Computed values

With G₀W₀@HSE06, we obtain for Ba6BiB3S12 (P21/c) (on the r2SCAN+rVV10 structure) a theoretical Eg (direct) of 4.21 eV.

With r²SCAN0, we obtain for copper iron sulfide (I-42d) (on the r2SCAN structure) a theoretical Eg (direct) of 2.73 eV. Experimentally, CuFeS2 (I-42d) has a smallest direct gap of 0.76 eV (film, spectroscopic ellipsometry).